Task: estimate the hybrid DFT (HSE06) result for ordered Mg0.25Zn0.75Se (space group No. 9).
Answer: total energy with respect to the Cm configuration with 42% unlike-atom pairs -1.008 meV per atom

Q: What does SevenNet-l3i5+D3(BJ) (machine-learned potential) give for yttrium oxide iodide (space group No. 166) (biaxial ε∥ = -1.2%, (0001) plane)?
A: The volume per atom is 22.7 Å^3/atom.

Task: estimate the r2SCAN+rVV10 result for LiY2Cu2 (space group P4/mbm) (at 2 GPa).
Answer: theoretical energy gap 0.00 eV

Q: What does hybrid DFT (HSE06) give for Cd3PbSeTe3 (space group No. 156)?
A: The theoretical energy gap is 1.26 eV.

Q: What does M06-2X give for C14H14Cl2N2OCd (space group P-1)?
A: The theoretical energy gap is 5.29 eV.

Task: estimate the DFT (r2SCAN) result for Cr3Pd (space group No. 223).
Answer: volume per atom 12.3 Å^3/atom

Task: estimate the HISS result for Pt6Ag2Zn (space group No. 69) (biaxial ε∥ = +1.2%, (001) plane).
Answer: N(E) within ~0.2 eV of EF 0.452 states/eV per atom, E_strain 3.600 meV per atom and average in-plane stress (tensile positive) 3.038 GPa

Task: estimate the EAM (force field) result for TiW2Mo4Al (space group No. 166) (R-3m site ordering, fraction of unlike pairs = 100%).
Answer: volume per atom 16.3 Å^3/atom

Q: What does hybrid DFT (HSE06) give for CaMnAsH (space group No. 129) (P = 5 GPa)?
A: The magnetization M is 0.64 μB/atom.

Task: estimate the hybrid DFT (HSE06) result for silicon(IV) oxide (space group No. 40) (P = 16 GPa).
Answer: theoretical min. direct gap 8.546 eV
Measurements on SiO2 (P42/mnm) at ambient pressure find an optical gap of 8.75 eV (single crystal, 290 K, optical absorption threshold).

Task: estimate the r2SCANh result for ZnAc2O4 (space group No. 139) (biaxially strained by +1% in the (001) plane, cell otherwise fixed).
Answer: theoretical energy gap 2.30 eV

Task: estimate the DFT (LDA) result for Ti2SnHfS8 (space group P3m1) (remark: doubtful: it includes the strain energy of another functional's geometry).
Answer: formation energy per atom -1.25 eV atom⁻¹

Task: estimate the CHGNet 0.3.0+D3(BJ) (machine-learned potential) result for 1T-stannic selenide (space group No. 164) (biaxially strained by +1.5% in the (10-10) plane, cell otherwise fixed).
Answer: E_strain 1.969 meV per atom and average in-plane stress (tensile positive) 0.780 GPa

Task: estimate the B3LYP result for Al6N2P3As (space group P3m1).
Answer: theoretical energy gap 0.69 eV

Q: What does PBEsol+DMFT give for CrIrTe (space group No. 63) (P = 4 GPa)?
A: The largest paramagnetic-state d-shell local moment at long times is 0.213 Bohr magnetons, the max. d-shell μ_inst is 1.993 Bohr magnetons and the quasiparticle mass renormalisation is 1.234.

Task: estimate the DFT (r2SCAN) result for A15 V3Ir ([110], [001] shear strain component = +1.5%) (remark: doubtful).
Answer: N(E) within ~0.2 eV of EF 0.599 states/eV per atom

Task: estimate the DFT (r2SCAN) result for W4CoP (space group No. 124).
Answer: formation energy per atom -0.06 eV atom⁻¹

Task: estimate the DFT (PBEsol) result for AgH2OCl (space group No. 51) (biaxial ε∥ = -1%, (001) plane).
Answer: average electron effective mass 0.35 m0

Task: estimate the DFT (PBEsol) result for Zr6IrCo (space group No. 139).
Answer: magnetization M 0.12 μB/atom

Q: What does SG4 give for Li5HF4 (space group No. 166) (biaxial ε∥ = +3%, (0001) plane)?
A: The average electron effective mass is 0.74 m0.

Task: estimate the SevenNet-0 (machine-learned potential) result for titanium orthosilicate (space group No. 4).
Answer: B0 14 GPa

Task: estimate the DFT (r2SCAN) result for Mn14FeSn (space group Amm2).
Answer: magnetization M 3.45 μB/atom

Task: estimate the TASK result for MgCdZn2O4 (space group I-4m2) (remark: doubtful).
Answer: directional harmonic mean hole mass ⟨1/mh*⟩⁻¹ 0.696 m0

Task: estimate the r2SCAN+rVV10 result for CaOF (space group C2/m) (+1.2% biaxial strain in the (001) plane) (remark: doubtful).
Answer: directional harmonic mean hole mass ⟨1/mh*⟩⁻¹ 7.626 m0